Computed values

compound & symmetry & case & experimental value & method & remark & result \\
\hline
hexagonal W$_{6}$CdSiSe$_{6}$ & P-6 & - & - & PET-OMAD-S (machine-learned potential) & - & average volume per atom 18.9 Å3/atom \\
Sc2InN3 & Immm & +1.2% biaxial strain in the (001) plane & - & PET-OMAD-S (machine-learned potential) & without LO-TO splitting & highest optical phonon frequency at Γ 537 cm^-1 \\
cubic FeAu$_{3}$ & Pm-3m & - & - & PET-OMat-S (machine-learned potential) & not the ground state; without LO-TO splitting & highest optical phonon frequency at Γ 147 cm^-1 \\
tetragonal Mn$_{2}$PtNi$_{9}$ & P4/mmm & - & - & PET-OMat-S (machine-learned potential) & without LO-TO splitting & highest optical phonon frequency at Γ 280 cm^-1 \\
SnGe9 & Imm2 & +2.25% uniaxial strain along [100] & - & CHGNet 0.3.0 (machine-learned potential) & - & E$_{strain}$ 0.640 meV atom⁻¹; stress along the uniaxial loading direction (positive for tension) 0.349 GPa \\
trigonal AuCuSn$_{2}$ & P-3m1 & - & - & PET-OMat-S (machine-learned potential) & - & polycrystalline shear modulus in the Voigt-Reuss-Hill approximation 22.98 GPa; E$_{VRH}$ 62.12 GPa; second-order elastic constant C$_{11}$ 92.99 GPa; second-order elastic constant C$_{12}$ 60.28 GPa; second-order elastic constant C$_{13}$ 50.40 GPa; second-order elastic constant C$_{33}$ 122.8 GPa \\
rutile HfO$_{2}$ & - & [100] axis strained uniaxially by +3.6% & unstrained HfO2 (P21/c): volume 11.53 Å³/atom (diffraction) & DFT (PBE) & - & average volume per atom 12.6 Å3/atom \\
orthorhombic AuNi$_{3}$Sn$_{4}$ & Pmma & - & - & r2SCAN+rVV10 & - & density of states within about 0.4 eV of the Fermi energy 0.462 states/eV per atom \\
zinc-blende CdS & - & under biaxial strain of -3% in the (001) plane, other dimensions fixed & unstrained CdS (sphalerite, F-43m): band gap 2.42 eV (298 K) & HSE06 hybrid DFT & - & calculated smallest direct gap 2.324 eV \\
hexagonal BeSc$_{2}$P$_{2}$Te & P-6m2 & - & - & DFT (PBE) & - & average volume per atom 24.3 Å3/atom \\
rhombohedral ordered K$_{0.5}$Na$_{0.5}$F & R-3m & - & - & r2SCAN+D3(BJ) & - & average volume per atom 14.9 Å3/atom \\
orthorhombic KNaPdF$_{4}$ & Fmm2 & - & - & DFT (PBEsol) & doubtful: it includes the strain energy of another functional's geometry & formation energy from the elements -1.97 eV/atom \\
ScInAl2N4 & P1 & P1 order with 67% unlike pairs & - & DFT (PBEsol) & doubtful: it includes the strain energy of another functional's geometry & formation energy from the elements -1.14 eV/atom \\
monoclinic ordered Ba$_{0.5}$Sr$_{0.5}$Cd$_{2}$Si$_{2}$ & Cm & - & - & DFT (PBEsol) & - & shortest Si nearest-neighbour distance 2.452 Å; longest Si–X distance (X = first-shell neighbor) 2.776 Å \\
tetragonal ZrSnS$_{4}$ & P-4m2 & - & - & DFT (PBEsol) & - & formation energy from the elements -0.84 eV/atom \\
B2 RhFe & Pm-3m & - & - & SevenNet-l3i5 (machine-learned potential) & - & formation energy from the elements -0.10 eV/atom \\